Formula  Symmetry  Case  Theory  Remark  Result  measured
TiNbO4  -  (100) film, about 10 Å thick ({110} on the underlying tetragonal axes)  PBEsol+U  -  work function φ 4.81 eV  -
ZrTiBr3Cl3  P31m  neutral interstitial Ti, 24-atom cell, from the pure elements  PBE+D3(BJ)  -  defect formation enthalpy ΔH_f 1.03 eV  -
LaHg2  P6/mmm  neutral B interstitial, 36-atom cell  r2SCAN  -  electronic density of states near the Fermi level (within about 0.4 eV) 0.627 states/eV per atom  -
CuBiS2  Pnma  -  PBEsol  -  cell volume per atom 21.2 Å^3/atom  volume 21.81 Å³/atom (diffraction)
Sr2Ag2AsPb  P-6m2  (11-20) face, 9.4 Å film  PBE  -  γ_surf 0.61 J/m^2  -
NbFeSb  F-43m  neutral Fe vacancy, 24-atom cell  PBEsol  doubtful: the moment doesn't fit the electron count, so bands are partly filled on this k-mesh  net spin magnetisation per cell 1.777 Bohr magnetons; maximum spin magnetic moment on a single atom 0.145 Bohr magnetons  -
Hg2PBr  R3m  (11-20) face, 4.3 Å film  LDA  -  calculated smallest valence-to-conduction band gap at the same k-point 2.545 eV  -
La2YAl3O9  P-3m1  -  WC  doubtful: it includes the strain energy of another functional's geometry  heat of formation -3.43 eV per atom  -